Computed values

## C16H10O4S10 [P-1, #2], under 2 GPa pressure
r²SCAN+D3(BJ) results
mean atomic volume: 12 Å3/atom
lab value: C16H10O4S10 (P-1) at ambient pressure: volume = 13.41 Å³/atom (110 K, diffraction)

## Hf2Mn2Zn [Immm, #71]
vdW-DF-cx results
mean atomic volume: 16 Å3/atom

## MgMnSe2 [P-4m2, #115], under 3 GPa pressure
WC results
net spin moment: 1.2 μB per atom

## Ni2AgSn6 [C2/m, #12]
LDA results
computed VBM–CBM gap: 0.0 eV

## BaIrRhO6 [P312]
optPBE-vdW results
enthalpy of formation: -1.5 eV per atom

## Sr4Ag3Sn [Pmm2, #25], under biaxial strain of +3% in the (001) plane
PBEsol results
mean atomic volume: 32 Å3/atom

## BaCu2Se2 [Pnma, #62]
r2SCAN results
lattice parameter along the a axis: 9.587 angstrom
lattice constant b: 4.198 angstrom
c: 10.78 angstrom
density ρ: 6.464 g cm⁻³
mean NN distance: 2.612 angstrom
minimum distance from Ba to its nearest neighbors: 3.204 angstrom
lab value: a = 9.594, b = 4.214, c = 10.775 Å (diffraction, on the paper's own axes)

## Pb5SnTe6 [C2/m, #12]
LC-ωPBE results
computed E_g^dir: 4.620 eV

## Ti6AlGa2N3 [C2/m, #12]
r²SCAN+SOC results
computed VBM–CBM gap: 0.0 eV

## Zr2GeSbTe2 [P-4m2]
r²SCAN+D3(BJ) results
enthalpy of formation: -0.9 eV per atom

## Ir7Mn2 [P-31m]
PBEsol results
remark: not the ground state
density of states N(E) averaged over approximately E_F ± 0.2 eV: 0.991 states/eV per atom
degree of spin polarisation around E_F: 5.16 %
highest spin moment of any atom: 1.651 μ_B

## Nb2MoIr [Fm-3m, #225]
HSE06 results
incompressibility: 264 GPa

## Co3Ni2 [P-3m1, #164]
EAM (force field) results
mean atomic volume: 11 Å3/atom

## MgCN2 [R-3m, #166], under biaxial strain of -0.5% in the (11-20) plane
LDA results
computed VBM–CBM gap: 3.6 eV

## CuFeBi [P4/nmm, #129], [001] axis strained uniaxially by +0.8%
HSE06 results
computed VBM–CBM gap: 0.0 eV

## Hf4PtPd [P4/mmm, #123]
LDA results
density of states N(E) averaged over approximately E_F ± 0.2 eV: 0.563 states/eV per atom

## Ca3SiO [Imma, #74]
HSE06 results
lattice parameter along the a axis: 6.654 angstrom
lattice constant b: 9.413 angstrom
c: 6.677 angstrom
density ρ: 2.610 g cm⁻³
mean NN distance: 2.510 angstrom
minimum distance from Si to its nearest neighbors: 3.095 angstrom
lab value: a = 6.668, b = 9.43, c = 6.668 Å (single crystal, 295 K, single-crystal XRD, on the paper's own axes)

## CuOF [C2/m, #12], at the lattice parameters of AgOF
HSE06 results
net spin moment: 0.3 μB per atom

## CSe2 [Pa-3, #205]
r²SCAN+rVV10 results
total energy with respect to the Pnma structure: 3.30 meV per atom

## NiZn7 [Fm-3m, #225], under biaxial strain of -3.6% in the (111) plane
r²SCAN-L results
computed VBM–CBM gap: 0.0 eV

## MgAgZn2Se4 [P1, #1]
HSE06 results
density of states N(E) averaged over approximately E_F ± 0.4 eV: 0.351 states/eV per atom

## Ga2Se3 [P6_1, #169], at the lattice parameters of Ga2S3
r2SCAN results
directionally averaged hole effective mass (harmonic mean): 0.420 m₀

## chalcopyrite CdSiAs2 [I-42d, #122], [001] axis strained uniaxially by -2%
r2SCAN results
computed E_g^dir: 1.076 eV
lab value: unstrained CdSiAs2 (I-42d): band gap = 1.6 eV

## Cd2FeHgTe4 [Pmm2], +2.25% uniaxial strain along [010]
AM05 results
net spin moment: 0.0 μB per atom